Computed values

TaMoTe4, sheet / WC / calculated energy gap: 0.00 eV
tetragonal In₃AsP₂ in P4mm, #99, (110) slab, 5.6 Å film / PBE / calculated energy gap: 0.00 eV
cubic BaSnO3 in Pm-3m / RPBE / calculated energy gap: 0.91 eV; vs measured: band gap 3.1 eV (perovskite)
zinc-blende CdSe in F-43m / HSE06@PBE / calculated energy gap: 1.39 eV; vs measured: band gap 1.7 eV (zincblende, 300 K)
hexagonal ordered GaTe₀.₅Se₀.₅ in P-6m2, #187 / PBE / calculated energy gap: 0.18 eV; vs measured: GaTe0.5Se0.5 (alloy, monoclinic, C2/m): band gap 1.8 eV (nanostructure, photoluminescence)
TiSiC2 in P63mc, (11-20) surface, 6.4 Å film / optB88-vdW / calculated energy gap: 0.71 eV
rock-salt aluminum nitride / PBEsol / calculated energy gap: 4.54 eV; vs measured: AlN (hexagonal): band gap 6.2 eV (300 K, direct)
MgSnN2 in P3m1 / HSE06+D3(BJ)-ATM / calculated energy gap: 0.76 eV; vs measured: MgSnN2 (alloy, Fm-3m): band gap 2.3 eV
orthorhombic Cd₂ZnTe₃ in Cmc2₁, #36 / HSE06@PBE / calculated energy gap: 1.64 eV
cubic Sc₂ZnAl in Fm-3m, #225, (110) slab, 7.1 Å film / BLYP / calculated energy gap: 0.00 eV
cubic Al₃Zn in Pm-3m, #221, (111) slab, 7.0 Å film / LDA / calculated energy gap: 0.00 eV
rhombohedral GeSnSSe in R3m, #160, (11-20) slab, 4.0 Å film / HSE06@PBE / calculated energy gap: 1.57 eV
ZnInAlS4 in R3m, (11-20) surface, 9.9 Å film / PBE / calculated energy gap: 1.31 eV
tungsten carbide, (11-20) film, about 9 Å thick, with P for the outermost C / r²SCAN / calculated energy gap: 0.00 eV
face-centered cubic rhodium, (001) slab, 15.2 Å film / PBEsol / calculated energy gap: 0.00 eV; vs measured: bulk Rh (Fm-3m): band gap 0 eV (a metal, no gap)
orthorhombic ordered Ge₀.₇₅Si₀.₂₅ in Imm2, #44, (010) slab, 6.5 Å film, hydrogen-capped / PBE / calculated energy gap: 0.89 eV
orthorhombic ordered GeS₀.₅Se₀.₅ in Pmc2₁, #26, sheet, 2 layers / rVV10 / calculated energy gap: 1.27 eV; vs measured: bulk GeS0.5Se0.5 (alloy, Pnma): band gap 1.38 eV (polarised absorption and photoreflectance)
rhombohedral Ge₂ScBiSb₂Te₈ in R3m, #160 / HSE06 / calculated energy gap: 0.37 eV
hexagonal SnSSe in P6₃mc, #186, sheet, 4 layers / HSE06@PBE / calculated energy gap: 1.07 eV; vs measured: SnSSe (alloy, P-3m1): band gap 1.59 eV (nanostructure, diffuse reflectance)
α-MoB2 in P6/mmm, (11-20) surface, 13.6 Å film / rev-vdW-DF2 / calculated energy gap: 0.00 eV; vs measured: bulk MoB2 (hexagonal, P6/mmm): band gap 0 eV (metallic, no gap)
orthorhombic Ta₂W₃ in Fmmm, #69, (010) slab, 4.6 Å film / PBEsol / calculated energy gap: 0.00 eV
hexagonal hafnium carbide in P6₃mc, #186, (11-20) slab, 9.4 Å film / PBEsol / calculated energy gap: 0.00 eV
B1 lithium hydride / HSE06 / calculated energy gap: 4.00 eV
orthorhombic ordered PtGe₀.₅Si₀.₅ in Pmn2₁, #31, (100) slab, 5.5 Å film / WC / calculated energy gap: 0.00 eV